Simulation summary

(001) HfNb2O6 surface (space group P42/mnm), thickness t = 13.4 Å; PBEsol; γ_surf: 1.10 J/m²
stishovite (SiO2) (space group P42/mnm), F dopant on an O site (F_O), 25% F substitution; PBEsol; calculated largest E_g near the Fermi energy: 1.704 eV; calculated energy gap between occupied and unoccupied states: 0.000 eV; vs measured: undoped SiO2 (P42/mnm): optical gap 8.75 eV (single crystal, 290 K, optical absorption threshold)
BiTeCl (space group P63mc), free-standing 2D crystal, 2 ML; RPBE+D3 (remark: doubtful); EA: 5.69 eV
(11-20) SiC surface (space group P63/mmc), thickness t = 7.1 Å; PBEsol; density of states within about 0.4 eV of the Fermi energy: 0.203 states/eV per atom
3R-MoS2 (space group R3m), sheet, 1 layer; PBE+D3(BJ); cleavage energy: 0.53 J/m²
InS (space group R3m); LDA; volume per atom: 25.0 A^3/atom; vs measured: InS (Pnnm): volume 23.29 Å³/atom (diffraction)
ordered Mg0.25Cd0.25Zn0.5O (space group P3m1), neutral Mg on the Zn site (Mg_Zn) (site 2 of 2), 32-atom simulation cell; PBEsol; average outward relaxation of the first-neighbor shell around the defect: 0.001 Å; maximum host-atom displacement: 0.025 Å
α-Si3N4 (space group P31c), S substituting for N (site 1 of 4), 1 in 16; LDA (remark: doubtful: it includes the strain energy of another functional's geometry); ΔE_sub: 5.79 eV
wulfenite (MoPbO4) (space group I41/a), (001) face, thickness t = 9.0 Å; PBEsol; γ_surf: 0.31 J/m²
NbW3Se8 (space group Pmm2), neutral Se vacancy (site 2 of 4), 24-atom cell; PBE+D3(BJ); density of states within about 0.4 eV of the Fermi energy: 0.225 states/eV per atom
(100) ordered Sn0.5Ge0.5O2 surface (space group Cmmm), thickness t = 6.5 Å; PBE; calculated band gap E_g: 1.13 eV
Ti2HfSr3O9 (space group P-3m1), Bi dopant on a Ti site (Bi_Ti), sublattice concentration 1/4; r2SCAN; calculated largest E_g near the Fermi energy: 1.325 eV; calculated energy gap between occupied and unoccupied states: 0.179 eV
anticotunnite Na2S, Cd dopant on a Na site (Cd_Na) (3-fold site), sublattice concentration 1/16; PBE (remark: doubtful: it includes the strain energy of another functional's geometry); ΔE_sub: 1.99 eV
Hf2ZrNbO8 (space group Amm2), neutral Nb interstitial, 24-atom cell; PBEsol (remark: doubtful); density of states within about 0.4 eV of the Fermi energy: 0.371 states/eV per atom
CrMoS4 (space group P-6m2), neutral Cr on the S site (Cr_S) (next to 3 Cr), supercell size: 24 atoms, reference: pure elements; r²SCAN+rVV10 (remark: doubtful); E_form: 2.23 eV
Sn8AuPd, thin (010)-oriented layer, approximately 12 Å thick, indexed in the unit cell of the ordered structure; r2SCAN; electron work function: 4.14 eV
InGaS2 (space group P-3m1), sheet, 3 layers; PBE+D3(BJ) (remark: doubtful); EA: 4.44 eV
TiZrHfY (space group Cm); PW91 (remark: doubtful: it includes the strain energy of another functional's geometry); E_f: 0.13 eV/atom
YSb, thin (001)-oriented layer, ~9 Å thick, outermost Y replaced by Lu; r2SCAN; electron work function: 4.00 eV
CuGaTe2 (space group R-3m), (11-20) surface, 6.0 Å film; PBE; density of states within about 0.2 eV of the Fermi energy: 0.710 states/eV per atom
cubic TiSrO3, Ta dopant on a Ti site (Ta_Ti), sublattice concentration 1/8; PBEsol; unit-cell edge length a: 3.914 Å; avg. dopant–NN distance (6 neighbors): 1.965 Å; volume change per atom: 1.415 %
VHfSi (space group P4/nmm); rev-vdW-DF2; density of states within about 0.4 eV of the Fermi energy: 0.480 states/eV per atom
(10-10) MgS surface (space group P63mc), thickness t = 3.5 Å; PET-OMat-S (machine-learned potential); γ_surf: 0.72 J/m²
B27 TiSi; PBEsol; density of states within about 0.2 eV of the Fermi energy: 0.316 states/eV per atom